TaNb2N3 [Immm] | LAK | D(E) averaged from about 0.2 eV below to about 0.2 eV above E_F: 0.428 states/eV per atom
trigonal InAl2P2Sb [P3m1, trigonal] | r2SCAN+D3(BJ)-ATM | calculated direct gap E_g,dir: 1.035 eV
trigonal In3GaSe3S [P3m1, trigonal], +0.75% (0001) biaxial strain | revPBE+D3(BJ) | calculated direct gap E_g,dir: 0.402 eV
orthorhombic TiHfO4 [Cmmm, orthorhombic], +0.8% (001) biaxial strain | LDA | calculated VBM–CBM gap: 2.1 eV; vs experiment: TiHfO4 (orthorhombic, Pbcn): optical gap 3.42 eV (nanostructure, nanocrystalline sputtered film, allowed indirect transition, optical transmission)
ZrSiGeC [R3m] | LAK | electronic DOS g(E_F): 0.263 states/eV per atom | average Fermi velocity: 4.007 10⁵ m/s
monoclinic In2Al5PAs6 [Cm, monoclinic], [100]–[010] shear strain: +3.6% | PET-OMAD-S+D3(BJ) (machine-learned potential) | strain energy per atom: 2.350 meV per atom | τ: 0.910 GPa
triclinic Sn2Ge2SeS2Te [P1, triclinic] | PBEsol | enthalpy of formation: -0.3 eV atom⁻¹
ilmenite sodium bismuthate | HSE06@PBE | calculated direct gap E_g,dir: 2.706 eV
trigonal HgBe3S3Se [P3m1, trigonal] | PET-OMat-S+D3(BJ) (machine-learned potential) | lowest zone-centre optic mode frequency (negative when imaginary): 36.71 cm^-1
orthorhombic LiCaNi2Ga2 [Cmcm, orthorhombic] | PBE | average volume per atom: 16 A^3/atom
orthorhombic La2LuAl3O9 [Cmmm, orthorhombic] | PBE | electron effective mass m*: 0.55 m_0
Ag2CuSn [Pmm2], +4.5% shear strain between [001] and [100] | PBEsol | calculated VBM–CBM gap: 0.0 eV
cubic perovskite CsCaBr3 [Pm-3m] | PBEsol | electron effective mass m*: 0.33 m_0
LiPdGa2 [Fm-3m] | PBE | lowest zone-centre optic mode frequency (negative when imaginary): 133.7 cm^-1
trigonal TiSiC2 [P3m1, trigonal], +3% (0001) biaxial strain | LDA | calculated VBM–CBM gap: 1.2 eV
monoclinic Fe7Co4Ni3 [Pm, monoclinic] | PBE | D(E) averaged from about 0.4 eV below to about 0.4 eV above E_F: 1.013 states/eV per atom | electron spin polarization in an energy window around E_F: -44.23 % | largest single-site spin moment (m_max): 2.619 Bohr magnetons
orthorhombic MgSn3 [Cmmm, orthorhombic] | PBE+D3(BJ) (remark: doubtful: it includes the strain energy of another functional's geometry) | enthalpy of formation: -0.1 eV atom⁻¹
Zn5S4Te [I-4m2], +1.5% biaxial strain in the (001) plane | HSE06 | calculated VBM–CBM gap: 2.3 eV
rhombohedral As2Te2S [R3m, rhombohedral] | PBE+D3(BJ) | enthalpy of formation: 0.0 eV atom⁻¹
PdAuSn8 [C222], +3.38% shear strain between [001] and [100] | RPBE (remark: doubtful) | D(E) averaged from about 0.2 eV below to about 0.2 eV above E_F: 0.432 states/eV per atom
SiGeO4 [Cmmm], +3% uniaxial strain along [001], other dimensions held | RPBE | calculated direct gap E_g,dir: 1.982 eV
MgCdGa4O8 [F-43m], +2% biaxial strain in the (001) plane | LDA | strain energy per atom: 4.541 meV per atom | average of the two in-plane principal stresses (tension taken as positive): 3.301 GPa
rhombohedral In4GaAl2P7 [R3m, rhombohedral], under uniaxial strain of -1.5% in the [11-20] direction | PBE | c: 70.23 Å | mass per unit volume: 3.988 g/cm³ | average nearest-neighbor distance: 2.451 Å | minimum distance from P to its nearest neighbors: 2.369 Å | distance from phosphorus to the furthest atom in its first coordination sphere: 2.582 Å | strain averaged over the two transverse directions: 0.377 %
monoclinic Nb3V3S8 [Pm, monoclinic] | PBEsol | D(E) averaged from about 0.4 eV below to about 0.4 eV above E_F: 0.486 states/eV per atom
cubic ruthenium (Ru) [Fm-3m, cubic] | LAK | average volume per atom: 14 A^3/atom; vs experiment: Ru (P63/mmc): volume 13.55 Å³/atom (diffraction)
tetragonal barium zirconate (BaZrO3) [I4/mcm, tetragonal] | PBEsol (remark: doubtful) | harmonic average of the effective mass of holes over crystal directions: 1.363 m_0
hexagonal CsSr2AsI2 [P-6m2, hexagonal] | PBE | calculated direct gap E_g,dir: 0.670 eV
trigonal In2BAs3 [P3m1, trigonal] | PBEsol | D(E) averaged from about 0.2 eV below to about 0.2 eV above E_F: 0.067 states/eV per atom
tetragonal MnFe3Pd2Pt2 [P4mm, tetragonal] | PET-OMat-S (machine-learned potential) | lowest zone-centre optic mode frequency (negative when imaginary): 56.33 cm^-1
monoclinic Fe3Se4 [C2/m], spins ferromagnetic | PBEsol (remark: doubtful: it includes the strain energy of another functional's geometry) | enthalpy of formation: -0.3 eV atom⁻¹; vs experiment: Fe3Se4 (C2/m): formation enthalpy -235 kJ/mol, or -0.348 eV per atom (give or take 0.044, at 298 K)
orthorhombic KLaSn2O6 [Amm2, orthorhombic], -1% (010) biaxial strain | PBE | electron effective mass m*: 0.20 m_0
tetragonal SrCo2Ge2 [I4/mmm, tetragonal] | optB88-vdW | D(E) averaged from about 0.2 eV below to about 0.2 eV above E_F: 0.505 states/eV per atom